First-principles data

| formula | symmetry | system | experiment | theory | remark | result |
|---|---|---|---|---|---|---|
| CrW₂Se₄Te₂ | P3m1 | at p = 2 GPa | - | GW (G0W0 from r2SCAN) | - | computed minimum direct energy gap 0.976 eV |
| FeBi₂TiO₆ | R3̄ | (0001)-plane biaxial strain: +3% | - | DFT-PBEsol | - | V/N 13 Å3/atom |
| IrCo₂MoSi₅ | Cm | - | - | DFT-r2SCAN | - | V/N 14 Å3/atom |
| GaBPAs | R3m | (0001)-plane biaxial strain: +2.4% | - | DD-RSH-CAM | - | computed minimum direct energy gap 1.563 eV |
| Pb3Be2S5 | R3m | - | - | r2SCAN+rVV10 | - | V/N 22 Å3/atom |
| CdCuPdLa | R3m | keeping the LaPdCuZn lattice | - | DFT-PBEsol | - | DOS near EF (about ±0.2 eV) 0.566 states/eV per atom; average vF 5.102 10⁵ m/s |
| VCu₃S₃Te | R3m | - | - | DFT-PBEsol | - | heat of formation -0.5 eV atom⁻¹ |
| RbCrS2 | C2/c | - | - | DFT-r2SCAN | - | crystal density 2.995 g/cm³; ⟨dNN⟩ 2.548 Å; lattice parameter a 7.217 Å; unit-cell edge length b 11.69 Å; cell parameter along the c axis 5.768 Å; β (conventional cell) 113.2 deg |
| Hf₂LiCl₆ | P3̄1m | at p = 0.5 GPa | - | DFT-r2SCAN | - | volumetric change -1.357 % |
| CdLaAu2Zn2 | P-3m1 | - | - | SevenNet-l3i5 (machine-learned potential) | - | lowest zone-centre optic mode frequency (negative when imaginary) 35.81 cm-1 |
| C₃H₆N₈ | P1̄ | - | volume = 8.57 Å³/atom (150 K, diffraction) | rVV10 | doubtful: the cell isn't fully relaxed | V/N 8 Å3/atom |
| In₃AuAs₂Se₂ | P4̄m2 | - | - | DFT-r2SCAN | - | heat of formation -0.4 eV atom⁻¹ |
| Tl3SbBr6 | Fm-3m | - | - | PET-OMat-S (machine-learned potential) | without LO-TO splitting | highest optical phonon frequency at Γ 162 cm-1 |
| CuLaGe | P6̄m2 | +1.5% biaxial strain in (0001), no Poisson relaxation | - | DFT-r2SCAN | - | ⟨dNN⟩ 2.746 Å; min. La–1NN distance 3.269 Å; distance from La to its farthest first-shell neighbor 3.269 Å |
| CoGaGe | P4/nmm | +2.4% biaxial strain in the (001) plane | - | DFT-PBEsol | - | net magnetization 0.2 μB per atom |
| C₈H₃₂B₆CrO₂ | P2₁/c | - | - | DD-PBE0 | not the ground state; doubtful: the run may have ended in a false, metastable or unconverged electronic or spin state | max. atomic spin moment ms 1.978 Bohr magnetons |
| AuRh₂Ge | Fm3̄m | - | - | DFT-HSE06 | - | computed E_gap 0.0 eV |
| Au₂NiPd₃ | P4/mmm | FM state | - | DFT-PBEsol | - | V/N 15 Å3/atom |
| Pb₆S₃SeTe₂ | Cm | - | - | DFT-PBEsol | - | ⟨dNN⟩ (Pb site, 4-fold coordination) 2.972 Å |
| MoTiW₂Te₈ | P3m1 | -0.8% [11̄00] uniaxial strain | - | r2SCAN+rVV10 | - | ⟨ε⊥⟩ 0.194 % |
| VPdAu | Pmmm | +2% uniaxial strain along [001] | - | DFT-r2SCAN | - | lattice parameter a 2.811 Å; unit-cell edge length b 3.781 Å; cell parameter along the c axis 8.513 Å; crystal density 13.01 g/cm³; ⟨dNN⟩ 2.721 Å; min. Pd–1NN distance 2.692 Å |
| LuAgRb₂F₆ | Fm3̄m | - | - | DFT-PBEsol | - | reflectance at 589 nm 5.145 %; 589 nm refractive index 1.587; optical extinction coefficient at a wavelength of 589 nm 0.000; 193 nm refractive index 1.734; optical extinction coefficient at a wavelength of 193 nm 0.226 |
| Zr6FeCd5 | Immm | on the lattice of Zr6FeZn5 | - | DFT-PBEsol | - | ⟨dNN⟩ 2.710 Å; average Cd-site bond length (first coordination sphere) 3.015 Å |
| Ni₃MnS₄ | P4̄3m | - | - | DFT-PBEsol | - | K0 75 GPa |